| formula | space group | case | observed | method | remark | volume [Å³/atom] |
|---|---|---|---|---|---|---|
| orthorhombic HfSnO4 | Cmmm | - | - | r²SCAN | - | 12.3 |
| tetragonal Mn2YBaO5 | P4/mmm | uniaxially strained by -1.2% along [001] | unstrained Mn2YBaO5 (P4/nmm): volume 13.08 Å³/atom (diffraction) | PBEsol | not the ground state | 12.1 |
| zinc-blende InN | - | ε_biax = +3% in the (111) plane | unstrained InN (P63mc): volume 15.39 Å³/atom (diffraction) | r²SCAN | - | 16.3 |
| Cs2AgSbCl6 double perovskite | Fm-3m | -1% biaxial strain in the (110) plane | unstrained Cs2AgSbCl6 (Fm-3m): volume 30.32 Å³/atom (213 K, diffraction) | r²SCAN | - | 30.3 |
| CoPbH3 | Cmcm | at 1 GPa | - | rVV10 | - | 11.4 |
| monoclinic Ga3Tl5 | C2/m | - | - | PBEsol | - | 24.9 |
| GaP | R-3m | - | GaP (F-43m): volume 20.24 Å³/atom (diffraction) | PBEsol | - | 20.2 |
| tetragonal SnSi2 | I-4m2 | ε_biax = -1.6% in the (110) plane | - | GFN1-xTB (tight binding) | - | 24.8 |